ZnAl₂SnO₆ (zinc aluminum tin oxide) [R3], R3 ordered phase, 77% dissimilar pairs
functional: rigid-ion Morse (force field)
atomic volume: 9.7 Å³ per atom

NaFeF3 [Cmcm], +1% uniaxial strain along [010]
functional: SevenNet-0 (machine-learned potential)
remark: doubtful: it relaxed to a cell whose proportions differ from the given one's by over 8%
E_strained − E_unstrained: 0.207 meV per atom
uniaxial tensile stress (negative in compression): 0.535 GPa

Ga₂B₅N₆P [R3m], -1% equibiaxial strain in (0001)
functional: r²SCAN
atomic volume: 8.1 Å³ per atom

Ga₃Se₂S [P3m1], external pressure of 3 GPa
functional: HSE06+D3(BJ)
atomic volume: 21.1 Å³ per atom

Mn₃B (manganese boride) [I4̄2m]
functional: PBEsol
atomic volume: 9.0 Å³ per atom

rhombohedral double perovskite Ba₂BiTaO₆, external pressure of 9 GPa
functional: PBEsol
static k value: 46.8

beta-cristobalite SiO2 [I-42d], +2.4% biaxial strain in the (100) plane, other dimensions held
functional: LDA
remark: doubtful
harmonic average of the effective mass of holes over crystal directions: 7.418 m_0

Ce-Fe-Zn compound CeFe₂Zn₃ [P6/mmm]
functional: r²SCAN
remark: doubtful
magnetization M: 0.00 Bohr magnetons per atom

BaYCuNiO₅ [P4mm]
functional: r²SCAN
a: 3.845 Å
cell parameter along the c axis: 7.405 Å
mass per unit volume: 6.500 g/cm³
mean nearest-neighbour distance: 2.065 Å

Ca2BiSbO6 [C2/m]
functional: LAK
conduction-band effective mass: 0.57 m_0

scheelite-type BaMoO₄, -1.5% [100] uniaxial strain
functional: PBEsol
atomic volume: 16.3 Å³ per atom
measured: unstrained BaMoO4 (I41/a): volume = 16.67 Å³/atom (298 K, diffraction)

Rh-Al compound Rh₅Al₃ [Cmmm]
functional: PET-MAD-S 1.6 (machine-learned potential)
G_H: 76.60 GPa
polycrystalline Young's modulus (Hill): 204.3 GPa
ν (Hill average): 0.334
polycrystalline P-wave velocity: 5.803 km/s
transverse elastic wave velocity in the polycrystal: 2.897 km/s
Debye temperature from elastic constants: 406.0 K

Sr2CaPBi [P4/mmm], at 3 GPa
functional: SOGGA
atomic volume: 32.2 Å³ per atom

LiScPdGe (lithium scandium palladium germanide) [F4̄3m]
functional: r²SCAN
atomic volume: 15.3 Å³ per atom

Ti₅Al₂CN₂ [R3̄m]
functional: MACE-MPA-0 (machine-learned potential)
lowest zone-center optical phonon frequency (negative if imaginary): 87.15 cm^-1

CuAgSb2S4 [Pmn21]
functional: r²SCAN
formation energy: -0.28 eV atom⁻¹

double perovskite Ba₂MnWO₆
functional: PBEsol
remark: not the ground state
atomic volume: 13.5 Å³ per atom

Ir-Rh compound IrRh₃ [Pm3̄m]
functional: PBEsol
elastic constant C44: 226.5 GPa
ν (Hill average): 0.251
polycrystalline P-wave velocity: 6.122 km/s
transverse elastic wave velocity in the polycrystal: 3.530 km/s
Debye temperature from elastic constants: 487.5 K

Cu₂CrGeSe₄ [I4̄2m], +3% biaxial strain in (001), no Poisson relaxation
functional: PBEsol+DMFT
maximum dynamically screened moment of a d shell in the paramagnetic state: 4.389 Bohr magnetons
largest instantaneous d-shell moment m_inst: 4.466 Bohr magnetons

Hf₂Sn₃Se₁₀ (hafnium tin selenide) [P3̄m1], cell parameters taken from Hf₂Sn₃S₁₀
functional: HSE06+D3(BJ)
calculated E_g: 0.67 eV

LaYbH2O4 [Pm]
functional: HSE06
atomic volume: 11.7 Å³ per atom

Sc₄BiSe₃ (scandium bismuth selenide) [I4/mmm]
functional: AM05
calculated E_g: 0.00 eV

Sr₂WAgO₆ (strontium tungsten silver oxide) [C2/m]
functional: r²SCAN
formation energy: -2.37 eV atom⁻¹

In₂GaTe₂S [P4mm]
functional: rev-vdW-DF2
formation energy: -0.15 eV atom⁻¹

Ag₂InF₅ (silver indium fluoride) [Cmcm], +1% biaxial strain in (010), no Poisson relaxation
functional: PBEsol
conduction-band effective mass: 0.49 m_0

Pb₃CdSe₄ (lead cadmium selenide) [Amm2], cell parameters taken from Pb₃CdS₄
functional: r2SCAN+rVV10
mean nearest-neighbour distance: 2.772 Å
⟨d⟩ from the Se site to its 5 NNs: 2.886 Å

HfTiIr4Zn2 [P4/mmm], P4/mmm order with 100% unlike pairs
functional: r²SCAN
D(E) averaged from about 0.4 eV below to about 0.4 eV above E_F: 0.212 states/eV per atom

ErPO4 [I41/amd]
functional: r²SCAN
calculated E_g: 0.00 eV

GeSbGaTe₄, free-standing 2D crystal
functional: HSE06
calculated E_g: 0.23 eV

Cu2HgSiTe3S [Pc]
functional: HSE06
atomic volume: 26.1 Å³ per atom

Os2CoGe [F-43m]
functional: r²SCAN
remark: doubtful
atomic volume: 13.8 Å³ per atom

Ti-Pd-Au-Ga compound Ti₂PdAuGa₄ [Amm2]
functional: r²SCAN
mass per unit volume: 8.735 g/cm³
mean nearest-neighbour distance: 2.555 Å
a: 6.407 Å
length of lattice vector b: 3.944 Å
cell parameter along the c axis: 10.20 Å
⟨d⟩ from the Ti site to its 17 NNs: 3.121 Å